DFT-HSE06 predicts that half-Heusler HfCoSb has a theoretical energy gap of 1.50 eV.

r2SCAN+D4 gives Ta3V3MoSe14 (R3, no. 146) a cell volume per atom of 21.8 A^3/atom.

r2SCAN+rVV10 gives the (11-20) surface of GaAsSe3 (P3m1) a surface formation energy of 0.44 J/m².

DFT-r2SCAN predicts that Al2Si2O7 (Pnma) has a cell volume per atom of 14.0 A^3/atom.

r2SCAN+rVV10 predicts that BeHf6Cl12 (R-3, no. 148) has a cell volume per atom of 22.4 A^3/atom.

DFT-HSE06 gives ordered Rb3.5Li0.5Hf11Te24 (P1, no. 1) a theoretical energy gap of 0.56 eV.

DFT-r2SCAN gives Ti2TcSi2 (P4/mbm, no. 127) a total magnetic moment per atom of 0.00 μ_B/atom.

DFT-r2SCAN predicts that neodymium oxybromide (P4/nmm, no. 129) has a cell volume per atom of 22.0 A^3/atom. Experimentally, it has a volume of 20.49 Å³/atom (diffraction).

DFT-r2SCAN gives the (211) surface of Zr5Pt2In4 (Pnma) a surface formation energy of 1.54 J/m².

DFT-r2SCAN predicts that LiPtRhO4 (P4122, no. 91) has a K_0 of 122 GPa.

DFT-HSE06 predicts that Ga(OH)2Cl (P1) has a theoretical E_g (direct) of 4.82 eV and a theoretical fundamental gap including spin–orbit effects of 4.78 eV.

DFT-r2SCAN predicts that U8Al23 (P4/mmm) (no spin) has an E_form of -0.01 eV per atom.